DFT results

vacancy-ordered double perovskite Cs2SnBr6 in Fm-3m, No. 225 | HSE06 | a-axis length 11.152 Å; vs measured: a = 10.8 Å
rocksalt PbSe | revTPSS | a-axis length 6.154 Å; vs measured: a = 6.12 Å (cubic, 298 K)
Ba3Dy2P4S16 in Pbcn, No. 60 | LAK | a-axis length 19.459 Å | b 10.409 Å | cell parameter along the c axis 12.800 Å; vs measured: a = 19.112, b = 10.265, c = 12.602 Å (293 K, diffraction, on the paper's own axes)
Ti4Ni2O in Fd-3m | PBEsol | a-axis length 11.182 Å; vs measured: a = 11.328 Å (diffraction)
NaB3O5 in P21/c, No. 14 | PBE | a-axis length 9.223 Å | b 11.129 Å | cell parameter along the c axis 12.226 Å | β 91.13 deg
hexagonal La2O2S | r²SCANh | a-axis length 4.054 Å | cell parameter along the c axis 6.958 Å; vs measured: a = 4.062, c = 6.943 Å (hexagonal)
LiAl(PO4)(OH) in P-1 | PBEsol | a-axis length 5.028 Å | b 5.213 Å | cell parameter along the c axis 7.033 Å | lattice angle α 106.39 deg | β 109.06 deg | angle between the a and b axes 98.31 deg; vs measured: a = 5.18, b = 7.15, c = 5.04 Å (triclinic montebrasite, structure determination from earlier work, on the paper's own axes)
Th2Se5 in Pbcn, No. 60 | vdW-DF2 | a-axis length 8.311 Å | b 11.037 Å | cell parameter along the c axis 8.327 Å; vs measured: a = 7.922, b = 10.716, c = 7.938 Å (diffraction, on the paper's own axes)
hexagonal close-packed Ti | HSE06+D3 | a-axis length 2.864 Å | cell parameter along the c axis 4.531 Å; vs measured: a = 2.95, c = 4.67 Å (hcp)
K3CdB5O10 in P21/c, No. 14 | revPBE (remark: it relaxed far from the starting structure) | a-axis length 8.065 Å | b 20.001 Å | cell parameter along the c axis 8.680 Å | β 121.05 deg
B20 ReSi | r²SCAN+rVV10 | a-axis length 4.759 Å; vs measured: a = 4.774 Å (FeSi type)
L21 Co2TiAl | revPBE | a-axis length 5.866 Å; vs measured: a = 5.849 Å
KAl3(SO4)2(OH)6 in R-3m, No. 166 | PBEsol | a-axis length 6.999 Å | cell parameter along the c axis 17.111 Å; vs measured: a = 6.982, c = 17.32 Å (alunite)
YbB6 in Pm-3m, No. 221 | BEEF-vdW | a-axis length 4.132 Å; vs measured: a = 4.14 Å (cubic)
cubic LaH2 | HSE06 | a-axis length 5.647 Å; vs measured: a = 5.667 Å (fluorite, X-ray diffraction)
pyrophanite (MnTiO3) | r²SCAN0 | a-axis length 5.107 Å | cell parameter along the c axis 14.226 Å; vs measured: a = 5.138, c = 14.282 Å (ilmenite, powder, 300 K, hexagonal setting, joint x-ray and neutron Rietveld refinement)
Ni2Si in Pnma, No. 62 | rev-vdW-DF2 | a-axis length 5.004 Å | b 3.720 Å | cell parameter along the c axis 7.036 Å; vs measured: a = 5.007 Å (powder XRD at room temperature, on the paper's own axes)
CdSb-type ZnSb | r²SCAN0 | a-axis length 6.182 Å | b 7.736 Å | cell parameter along the c axis 8.132 Å; vs measured: a = 6.205, b = 7.746, c = 8.103 Å (orthorhombic ZnSb, 300 K, powder XRD, on the paper's own axes)
alpha-CeC2 | r²SCAN0 | a-axis length 3.892 Å | cell parameter along the c axis 6.466 Å; vs measured: a = 3.878, c = 6.488 Å (diffraction)
orthorhombic SiSe2 in Ibam, No. 72 | HSEsol | a-axis length 6.268 Å | b 9.677 Å | cell parameter along the c axis 5.845 Å; vs measured: a = 5.998, b = 9.669, c = 5.851 Å (diffraction, on the paper's own axes)
lacunar spinel GaMo4S8 in F-43m, No. 216 | BLYP | a-axis length 10.032 Å; vs measured: a = 9.73 Å (single crystal, X-ray diffraction)
NaYbS2 in R-3m | BEEF-vdW | a-axis length 3.999 Å | cell parameter along the c axis 19.843 Å; vs measured: a = 3.904 Å (tabulated as the in-plane octahedron edge)
IrGe in Pnma, No. 62 | r²SCAN+D4 | a-axis length 5.561 Å | b 3.557 Å | cell parameter along the c axis 6.260 Å; vs measured: a = 5.611, b = 3.49, c = 6.281 Å (diffraction, on the paper's own axes)
Heusler Ni2HfAl in Fm-3m, No. 225 | optB86b-vdW | a-axis length 6.052 Å; vs measured: a = 6.081 Å (Cu2MnAl type)
zincblende InP | PBE+D3 | a-axis length 5.893 Å; vs measured: a = 5.869 Å (zincblende, table headed low temperature)
Gd2O3 in Ia-3 | LDA | a-axis length 10.622 Å; vs measured: a = 10.812 Å (C-rare earth (bixbyite), not the stable form)
LaIr3 in R-3m, No. 166 | rev-vdW-DF2 | a-axis length 5.383 Å | cell parameter along the c axis 26.557 Å; vs measured: a = 5.32, c = 26.34 Å (rhombohedral PuNi3 type, hexagonal setting, diffraction)
Tl2Hg3Te4 in C2/c | vdW-DF3-opt2 | a-axis length 12.724 Å | b 7.509 Å | cell parameter along the c axis 13.779 Å | β 118.02 deg
ThSi2-type BaGe2 in I41/amd, No. 141 | vdW-DF3-opt2 | a-axis length 4.756 Å | cell parameter along the c axis 14.771 Å; vs measured: a = 4.769, c = 14.737 Å
rock-salt EuTe in Fm-3m | HSEsol | a-axis length 6.542 Å; vs measured: a = 6.598 Å
Heusler Co2FeGa | LAK | a-axis length 5.789 Å; vs measured: a = 5.737 Å (L2_1)
1T-CrTe2 in P-3m1 | r²SCAN0 | a-axis length 3.904 Å | cell parameter along the c axis 6.123 Å; vs measured: a = 3.79, c = 6.1 Å (1T, quoted from earlier experiment)